[HSE] Zr10Si7 (P-31m): density of states within about 0.4 eV of the Fermi energy = 0.442 states/eV per atom
[PBEsol+SOC] Ba3FeTa2O9 (P-3m1): density of states within about 0.4 eV of the Fermi energy = 0.199 states/eV per atom, highest spin magnetic moment among all atomic sites = 3.624 μ_B, maximum absolute site-resolved orbital moment m_orb = 0.115 μ_B
[HSE] hexagonal tungsten carbide, manganese replacing tungsten (Mn_W), site fraction 1/18: density of states within about 0.4 eV of the Fermi energy = 0.092 states/eV per atom
[GGA-PBEsol] Pt2Si3 (P63/mmc), cadmium replacing platinum (Cd_Pt), site fraction 1/12: density of states within about 0.4 eV of the Fermi energy = 0.289 states/eV per atom
[HSE12s] Pd2NiSi4 (C2/m): density of states within about 0.4 eV of the Fermi energy = 0.283 states/eV per atom
[GGA-PBEsol] Ba3Sc2NbO9 (P-3m1), neutral niobium antisite on the scandium site (Nb_Sc), 30-site supercell: density of states within about 0.4 eV of the Fermi energy = 0.000 states/eV per atom
[r²SCAN] Mg2Ti3AlS8 (R-3m), gold replacing magnesium (Au_Mg), site fraction 1/4: density of states within about 0.4 eV of the Fermi energy = 0.339 states/eV per atom, spin polarisation near the Fermi level = 86.71 %, net μ_spin per cell = 4.986 μ_B, highest spin magnetic moment among all atomic sites = 0.780 μ_B
[N12] V2Pd (Fd-3m), neutral hydrogen interstitial (H_i), 24-site supercell: density of states within about 0.4 eV of the Fermi energy = 0.955 states/eV per atom
[OFR2] NbIr (P4/mmm), rhodium replacing niobium (Rh_Nb), with 12.5% rhodium: density of states within about 0.4 eV of the Fermi energy = 0.793 states/eV per atom
[MS1] Sc4RuZnGa2 (R-3m), iridium replacing ruthenium (Ir_Ru), site fraction 1/4: density of states within about 0.4 eV of the Fermi energy = 0.448 states/eV per atom
[r2SCAN+rVV10] TaNb2WS8 (Pmm2), arsenic replacing sulfur (As_S) (next to 1 Nb and 2 Ta), site fraction 1/16: density of states within about 0.4 eV of the Fermi energy = 0.519 states/eV per atom
[GGA-PBEsol] TaMn2Co3 (Cmmm): density of states within about 0.4 eV of the Fermi energy = 0.620 states/eV per atom, spin polarisation near the Fermi level = 26.56 %, modulus of rigidity (Hill average) = 96.60 GPa, Young's modulus (Voigt–Reuss–Hill average) = 251.0 GPa, highest spin magnetic moment among all atomic sites = 3.166 μ_B, ν_VRH = 0.299
[TM] CaPdAgZn (R3m): density of states within about 0.4 eV of the Fermi energy = 0.413 states/eV per atom
[HISS] A15 Mo3Ge, tin replacing molybdenum (Sn_Mo), site fraction 1/24: density of states within about 0.4 eV of the Fermi energy = 0.405 states/eV per atom
[r2SCAN+SOC] Pt3Ge2 (Cmcm), rhenium replacing platinum (Re_Pt) (10-fold site), with 8.33% rhenium: density of states within about 0.4 eV of the Fermi energy = 0.407 states/eV per atom
[HISS] HfPt4Se9Te (P3m1), neutral platinum-site vacancy (V_Pt) (site 2 of 4), 45-site supercell: density of states within about 0.4 eV of the Fermi energy = 0.201 states/eV per atom
[HSE] Fe6CoPtNi4 (Cm), neutral platinum antisite on the nickel site (Pt_Ni) (site 1 of 4), 36-site supercell: density of states within about 0.4 eV of the Fermi energy = 0.344 states/eV per atom, spin polarisation near the Fermi level = -37.03 %, net μ_spin per cell = 70.61 μ_B, highest spin magnetic moment among all atomic sites = 3.379 μ_B
[r²SCAN] BaHf3N4 (P63/mmc), Cl substituting for N (3-fold site), 1 in 24: density of states within about 0.4 eV of the Fermi energy = 0.267 states/eV per atom
[GGA-PBEsol] NbRu2Cu (P4/mmm), silver replacing ruthenium (Ag_Ru), site fraction 1/16: density of states within about 0.4 eV of the Fermi energy = 0.811 states/eV per atom
[OFR2] Ta4Mo3 (R-3m), Hf substituting for Ta (site 1 of 2), 1 in 16: density of states within about 0.4 eV of the Fermi energy = 0.844 states/eV per atom
[DFT-LDA] iron monosilicide (Pm-3m), zinc replacing silicon (Zn_Si), site fraction 1/16 (remark: doubtful: the average over energy may be far from the value at the Fermi level itself, and can even change the other way): density of states within about 0.4 eV of the Fermi energy = 0.286 states/eV per atom
[optB88-vdW] Ba2Zn6Sn3 (P31m): density of states within about 0.4 eV of the Fermi energy = 0.269 states/eV per atom
[r²SCAN] YV2Pd9 (P4/mmm), indium replacing palladium (In_Pd) (site 2 of 4), site fraction 1/18 (remark: doubtful): density of states within about 0.4 eV of the Fermi energy = 0.530 states/eV per atom
[r2SCAN+rVV10] Y166 (P6/mmm): density of states within about 0.4 eV of the Fermi energy = 0.647 states/eV per atom, spin polarisation near the Fermi level = -42.63 %, highest spin magnetic moment among all atomic sites = 3.813 μ_B [measured: ordered moment = 1.95 μB (single crystal, for Mn, 1.5 K, single-crystal neutron diffraction)]